Simulation summary

Q: What does HSE06+D3(BJ) give for monoclinic Ti2Te5Se in #6?
A: The near-Fermi-level density of states (DOS, window half-width ≈ 0.4 eV) is 0.229 states/eV per atom and the mixing energy relative to TiSe3 and TiTe3 in the P21/m structure is -0.931 meV/atom.

Task: estimate the r²SCAN+D3(BJ) result for trigonal Mo3NbS2Se6 in #156.
Answer: near-Fermi-level density of states (DOS, window half-width ≈ 0.4 eV) 0.207 states/eV per atom

Task: estimate the AM05 result for cubic Pd3TiSi8 in #221.
Answer: near-Fermi-level density of states (DOS, window half-width ≈ 0.4 eV) 0.406 states/eV per atom

Q: What does PBEsol give for orthorhombic Ni2NbW6Ta3 in #71 (lattice fixed to that of Ta3W6NbMo2)?
A: The near-Fermi-level density of states (DOS, window half-width ≈ 0.4 eV) is 0.869 states/eV per atom.

Q: What does r2SCAN give for zinc-blende BiGa?
A: The near-Fermi-level density of states (DOS, window half-width ≈ 0.4 eV) is 0.083 states/eV per atom and the highest Γ-point phonon frequency of the simulation cell is 189.5 1/cm.

Q: What does PBEsol+SOC give for orthorhombic Au5Ag3V2 in #38 (remark: doubtful: the cells may be in different spin or electronic states, so their differences needn't come from the stated change)?
A: The near-Fermi-level density of states (DOS, window half-width ≈ 0.4 eV) is 0.752 states/eV per atom.

Task: estimate the PBEsol result for tetragonal InAl5Ni2Co4 in #139.
Answer: near-Fermi-level density of states (DOS, window half-width ≈ 0.4 eV) 0.571 states/eV per atom, GH 78.39 GPa, polycrystalline Young's modulus (Hill) 205.1 GPa, highest Γ-point phonon frequency of the simulation cell 369.2 1/cm, mixing energy relative to Co2NiAl3 and Co2NiIn3 in the P4/mmm structure 41.99 meV/atom and VRH Poisson's ratio 0.308

Task: estimate the PBEsol result for rhombohedral FeLaO3.
Answer: near-Fermi-level density of states (DOS, window half-width ≈ 0.4 eV) 0.545 states/eV per atom, spin polarisation in the vicinity of the Fermi level -62.58 % and largest on-site spin moment 2.499 Bohr magnetons
Measurements on FeLaO3 (Pnma) find an ordered moment of 4.65 μB (for Fe, 43 K, neutron powder diffraction).

Q: What does r2SCAN give for tetragonal CuNi3Co2 in #123?
A: The near-Fermi-level density of states (DOS, window half-width ≈ 0.4 eV) is 0.819 states/eV per atom, the spin polarisation in the vicinity of the Fermi level is -66.68 % and the largest on-site spin moment is 1.988 Bohr magnetons.

Task: estimate the PBEsol result for tetragonal NiLiPd6Pt4 in #139.
Answer: near-Fermi-level density of states (DOS, window half-width ≈ 0.4 eV) 1.364 states/eV per atom, spin polarisation in the vicinity of the Fermi level -9.50 %, GH 67.97 GPa, polycrystalline Young's modulus (Hill) 183.6 GPa, elastic modulus C11 273.0 GPa and elastic modulus C12 184.7 GPa

Task: estimate the LDA result for LaIn2Al2 in I4/mmm.
Answer: near-Fermi-level density of states (DOS, window half-width ≈ 0.4 eV) 0.454 states/eV per atom

Task: estimate the HSE06 result for monoclinic Co2La2Ca in #10 (remark: doubtful: this method may have relaxed the cell to another structure than the given one).
Answer: near-Fermi-level density of states (DOS, window half-width ≈ 0.4 eV) 0.575 states/eV per atom and highest Γ-point phonon frequency of the simulation cell 253.9 1/cm

Q: What does PBEsol give for hexagonal FeS in #194?
A: The near-Fermi-level density of states (DOS, window half-width ≈ 0.4 eV) is 1.048 states/eV per atom and the highest Γ-point phonon frequency of the simulation cell is 405.2 1/cm.

Q: What does AM05 give for monoclinic Cr2AlY6N3 in #12 (remark: not the ground state)?
A: The near-Fermi-level density of states (DOS, window half-width ≈ 0.4 eV) is 0.690 states/eV per atom, the spin polarisation in the vicinity of the Fermi level is 0.59 % and the largest on-site spin moment is 3.983 Bohr magnetons.

Task: estimate the r²SCAN+rVV10 result for orthorhombic CdLaSi in #63.
Answer: near-Fermi-level density of states (DOS, window half-width ≈ 0.4 eV) 0.595 states/eV per atom

Q: What does PBEsol give for cubic Al2Hg in #225?
A: The near-Fermi-level density of states (DOS, window half-width ≈ 0.4 eV) is 0.259 states/eV per atom.